Computed values

We ran HSE06 on KVO$_3$ [Pbcm] and found that its calculated minimum direct band gap is 4.82 eV. Experimentally, it has a band gap of 3.1 eV (powder, 295 K, diffuse reflectance).
When spinel ZnCr$_2$S$_4$ is calculated with PBE+D3 (remark: D3 may have made this false; the highest polar mode's), the zone-center TO phonon frequency is 369 cm-1.
When A15 Cr$_3$Ga is calculated with LDA, the unit-cell edge length a is 4.491 Å. In experiments on it, a = 4.645 Å (Cr3Si type).
We ran BLYP on monoclinic Ag$_3$VO$_4$ and found that its formation energy from the elements is -1.3 eV/atom.
We ran HSEsol on Na$_2$Ti$_2$As$_2$O [I4/mmm] and found that its Ti spin moment is 0.52 μ_B.
We ran rev-vdW-DF2 on SrBi2Nb2O9 [Cmc21] and found that its formation energy from the elements is -2.5 eV/atom.
We ran evGW0 on CsCl-type CsAu (r2SCAN-optimized structure) and found that its calculated minimum direct band gap is 3.27 eV.
We ran PET-OMat (a learned potential that was trained on PBE), at its own relaxed structure and not DFT's on AlSb [F$\bar{4}$3m] and found that its formation energy from the elements is -0.1 eV/atom. In the lab, AlSb (F-43m) shows a formation enthalpy of -50.2 kJ/mol (cubic, 298 K).
When chalcopyrite CuAlTe$_2$ is calculated with r2SCAN, the unit-cell edge length a is 6.060 Å and the unit-cell parameter c is 12.006 Å. Experiment gives it a = 5.96 Å (chalcopyrite, 300 K).
When InBr [Cmcm] is calculated with r2SCAN0, the optical dielectric constant is 6.00. In experiments on it, the electronic permittivity is 6.5.
When KZn4(BO3)3 [P2/c] (r2SCAN-optimized structure) is calculated with PBE0, the calculated minimum direct band gap is 5.53 eV.
When L12 Pd$_3$Sn [Pm$\bar{3}$m] is calculated with rVV10, the unit-cell edge length a is 4.075 Å. In experiments on Pd3Sn (Pm-3m), a = 3.978 Å (296 K, powder XRD).
When alpha-MoSi$_2$ is calculated with AM05, the V/N is 13 Å³/atom. As measured, it has a volume of 13.42 Å³/atom (diffraction).
When CaNb$_2$O$_6$ [Pbcn] (r2SCAN-optimized structure) is calculated with LC-ωPBE, the calculated minimum direct band gap is 11.03 eV.
We ran revPBE+D3 on Y$_5$Si$_3$ [P6$_3$/mcm] and found that its V/N is 24 Å³/atom.
We ran BLYP on C15b ZrNi$_5$ and found that its V/N is 13 Å³/atom.
When EuF2 [Fm-3m] is calculated with HSE06+D3, the calculated E$_g$ is 2.6 eV.
We ran r2SCAN+U on rock-salt CoO [Fm-3m] (remark: without LO-TO splitting) and found that its maximum zone-center phonon frequency (no LO-TO splitting) is 371 cm-1. Experiment gives it a highest zone-centre phonon of 335.7 cm⁻¹ (rocksalt, paramagnetic, single crystal, 295 K, infrared reflectivity).
When NaAlGe [P4/nmm] is calculated with PBE, the formation energy from the elements is -0.2 eV/atom.
We ran HSE06 with spin-orbit coupling on monoclinic NaSbS$_2$ [C2/c] (r2SCAN-optimized structure) and found that its calculated E$_g$ is 1.5 eV. Experimentally, NaSbS2 (C2/c) has an optical gap of 1.73 eV (at room temperature, by diffuse reflectance, on a powder).
When alpha-alane (AlH$_3$) is calculated with r2SCAN, the V/N is 8 Å³/atom. Experiment gives AlH3 (Pnnm) a volume of 9.52 Å³/atom (293 K, diffraction).
We ran r2SCAN+D4 on SrCrO$_4$ [P2$_1$/c] and found that its calculated minimum direct band gap is 3.15 eV.
We ran LAK on C15 LaRh$_2$ and found that its formation energy from the elements is -0.7 eV/atom.
When ZrSeS [P3m1] is calculated with r2SCANh, the unit-cell edge length a is 3.746 Å and the unit-cell parameter c is 6.270 Å.